Crystal	Space group	System	Functional	Result	measured
IrZn4	C2/c	non-spin-polarized	r²SCAN	mean atomic volume 13.8 Å³ per atom	-
Y2Nb2O7	Fd-3m	double counting: following, bands: pbesol, kelvin: 600	PBEsol+DMFT at 600 K	share of the density of states projected onto magnetic ions at the poorer gap edge in dynamical mean-field theory (0 if there is no gap or a wide band sets it) 0.00 %	-
TiMoC2	P6_3/mmc	-	GGA-PBEsol	shear modulus G 222 GPa; Young's modulus E 541 GPa	-
KVO3	Pbcm	-	HSE06	theoretical Eg 4.62 eV	band gap = 3.1 eV (powder, 295 K, diffuse reflectance)
Ba3YWAs5	C2/c	-	r²SCAN	enthalpy of formation -1.12 eV/atom	-
SiB5C	Cm	-	r²SCAN	mean atomic volume 8.4 Å³ per atom	-
NiBe	P2_13	-	r²SCAN	bulk modulus B 185 GPa	-
LiMg(SO4)F	Imma	-	r²SCAN+U	enthalpy of formation -2.46 eV/atom	-
Ca2TiTcO6	P2_1/c	-	r²SCAN	net spin moment 0.00 Bohr magnetons per atom	-
V2Cr2GaAl	P3m1	(10-13) surface	r²SCAN	γ_surf 2.16 J/m²	-
Cs4Li2Cu4CoAlF24	P2/m	-	r²SCAN+U	mean atomic volume 14.4 Å³ per atom	-
Zn3ScN3	P6_3/mmc	-	r²SCAN	theoretical lowest direct bandgap 0.94 eV	-
Pd2O(SO4)	P-1	-	r²SCAN+rVV10	enthalpy of formation -0.75 eV/atom	-
ScCo3B2	P6/mmm	-	r²SCAN	shear modulus G 144 GPa; Young's modulus E 357 GPa	-
YOsO4	P2/c	-	r²SCAN	largest local moment 1.15 Bohr magnetons; saturation magnetisation μ_0M_s 0.00 T; magnetic energy difference ΔE = E_other − EFM (lowest-energy other order) -205 meV per magnetic atom	-
Cd2Sc2O5	P-1	-	r²SCAN	mean atomic volume 13.0 Å³ per atom	-